crystal  space group  functional  remark  formation energy [eV per atom]  expt.
MgAgAuGeS4  I-4  PBEsol+D3(BJ)  -  -0.52  -
LiZrRuP  No. 216  PET-OMAD-S (machine-learned potential)  -  -0.62  -
TiCu3  No. 225  HSE06  -  0.01  -
Cu3AsS4  No. 215  r2SCAN-L  -  -0.26  Cu3AsS4 (Pmn21): formation enthalpy -172.2 kJ/mol (powder, 298 K, EMF)
orthorhombic ZnSiN2  Pna21  LDA  doubtful: it includes the strain energy of another functional's geometry  -1.15  -
SrLa2Ga3  No. 123  vdW-DF3-opt1  -  -0.52  -
InGa3Al2P6  No. 156  PBEsol  -  -0.41  -
ScInGaAl  No. 47  r2SCAN  -  -0.42  -
Ba2CuSe3  Immm  optB88-vdW  -  -1.54  -
AgCuTlInSe4  No. 82  PBEsol  -  -0.28  -
In3BP4  Pmm2  BEEF-vdW  doubtful: it includes the strain energy of another functional's geometry  -0.05  -
Ti2CSn  No. 166  HSE06  -  -0.78  -